{"compound": "kesterite Cu2ZnSnSe4", "space_group": "I-4", "method": "r²SCAN+rVV10", "volume [Å³/atom]": 23, "experiment": "Cu2ZnSnSe4 (I-42m): volume = 22.93 Å³/atom (diffraction)"}
{"compound": "sodium hydride", "space_group": "F-43m", "method": "PBE", "density [g/cm3]": 1.12, "cohesive energy [eV per atom]": 1.82, "experiment": "NaH (Fm-3m): cohesive energy = 91.7 kcal/mol, or 1.99 eV per atom (atomization energy per formula unit); NaH (rock-salt, Fm-3m): density = 1.396 g/cm³"}
{"compound": "Sc6ZnGaO2", "space_group": "Fm-3m", "method": "r2SCAN", "volume [Å³/atom]": 16}
{"compound": "YCoC", "space_group": "P42/mmc", "method": "r2SCAN", "maximum local magnetic moment [μB]": 1.34, "magnetization [T]": 0.00, "unsigned degree of spin polarisation at EF [%]": 0.0, "energy of the lowest non-ferromagnetic order relative to the ferromagnetic state [meV per magnetic atom]": -71}
{"compound": "Cs3As2Cl9", "space_group": "P-3m1", "method": "r²SCAN+rVV10", "volume [Å³/atom]": 30}
{"compound": "Pd2Se3S", "space_group": "P21", "method": "r²SCAN+rVV10", "density [g/cm3]": 6.29, "formation energy with respect to competing phases [meV/atom]": 15, "cohesive energy [eV per atom]": 3.66}
{"compound": "YRh2SnSi", "space_group": "P4/nmm", "method": "r2SCAN", "density [g/cm3]": 8.02, "formation energy with respect to competing phases [meV/atom]": 35, "cohesive energy [eV per atom]": 5.55, "density of states at the Fermi energy [per eV per atom]": 0.39}
{"compound": "ScPd2Au", "space_group": "Pmmn", "method": "r2SCAN", "G [GPa]": 47, "Young's modulus E [GPa]": 128}
{"compound": "antiperovskite Fe3NiN", "system": "double counting: fixed, kelvin: 600", "method": "PBEsol+DMFT at 600 K with a fixed double counting", "spectral weight on magnetic ions normalised to the total at the poorer edge of the DMFT energy gap, assigned 0 if there is no gap or a broad band sets it [%]": 0.0}
{"compound": "VCr4Al2C3", "space_group": "R-3m", "method": "r2SCAN", "G [GPa]": 114, "Young's modulus E [GPa]": 274}
{"compound": "Pu2RuCd", "space_group": "P4/mmm", "method": "PBE", "net magnetic moment μ [μ_B/atom]": 1.1}
{"compound": "MoO(OH)", "space_group": "R3m", "method": "r²SCAN+U", "enthalpy of formation [eV per atom]": -1.6}
{"compound": "Li2BeGeO4", "space_group": "I-42m", "method": "r2SCAN", "calculated Eg^dir [eV]": 4.73}
{"compound": "K2Li4Te3", "space_group": "I4/mmm", "method": "G0W0 with spin-orbit coupling", "calculated Eg [eV]": 4.2}
{"compound": "KLiMnSe2", "space_group": "I-4m2", "method": "r2SCAN", "net magnetic moment μ [μ_B/atom]": 0.0}
{"compound": "Li3NbS4", "space_group": "I-42m", "method": "HSE06", "calculated Eg^dir [eV]": 3.63, "density [g/cm3]": 2.31, "formation energy with respect to competing phases [meV/atom]": 27, "experiment": "Li3NbS4 (rock salt): density = 2.92 g/cm³ (powder, mechanochemically prepared, may contain amorphous phase, gas pycnometry)"}